{"compound": "Sn2Zn2SeTe3", "space_group": "Cmmm", "method": "DFT-PBEsol", "formation energy from the elements [eV/atom]": -0.22}
{"compound": "HfCoPdIn", "space_group": "P42/mmc", "method": "DFT-PBEsol", "magnetocrystalline anisotropy per atom (positive favours an easy axis over an easy plane) [meV/atom]": 0.034, "K_MCA (> 0 for an easy axis) [MJ/m³]": 0.344, "μ_orb of the most magnetic element [μ_B]": 0.066}
{"compound": "Zn4CdMgTe6", "space_group": "P3m1, No. 156", "method": "DFT (LDA)", "electron effective mass m* [m0]": 0.09}
{"compound": "Al5NbTi6", "space_group": "P2/m, No. 10", "system": "12 GPa", "method": "DFT (r2SCAN)", "a-axis lattice constant [angstrom]": 4.611, "b [angstrom]": 5.792, "lattice parameter c [angstrom]": 6.807, "volumetric mass density [g/cc]": 4.742, "mean distance to the closest neighbouring atom [angstrom]": 2.703, "min. Nb–1NN distance [angstrom]": 2.718}
{"compound": "Ni2Pt", "space_group": "P-3m1, No. 164", "system": "using the CoNi2 cell parameters", "method": "DFT-PBEsol", "magnetic moment [μB per atom]": 0.48}
{"compound": "URhSn", "space_group": "P-62m", "method": "DFT-PBEsol", "a-axis lattice constant [angstrom]": 7.213, "lattice parameter c [angstrom]": 4.038, "volumetric mass density [g/cc]": 12.59, "mean distance to the closest neighbouring atom [angstrom]": 2.803, "experiment": "a = 7.358, c = 3.983 Å (85 K, neutron powder diffraction)"}
{"compound": "Ir3CoLa2B4C2", "space_group": "P4_2/mcm, No. 132", "method": "DFT (r2SCAN)", "density of states within about 0.4 eV of the Fermi energy [states/eV per atom]": 0.529, "total energy with respect to the C222-ordered phase [meV/atom]": -0.694}
{"compound": "BaSeI", "space_group": "Immm, No. 71", "method": "HLE16", "direction-averaged optical dielectric constant": 3.262, "orientationally averaged refractive index in the long-wavelength limit": 1.806}